Simulation summary

CuAl<sub>2</sub> [P4/mmm]
functional: PET-OMAD-S (machine-learned potential)
volume: 15.8 Å³/atom
experiment: CuAl2 (I4/mcm): volume = 14.96 Å³/atom (diffraction)

CaB<sub>6</sub> [Pm-3m]
functional: GGA-PBEsol
shear modulus (Hill average): 84.61 GPa
Young's modulus (Hill average): 214.3 GPa
elastic constant C11: 442.4 GPa
elastic constant C12: 8.36 GPa
elastic constant C44: 39.50 GPa
Poisson's ratio (Hill average): 0.267
experiment: Young's modulus = 452 GPa (CaB6 type)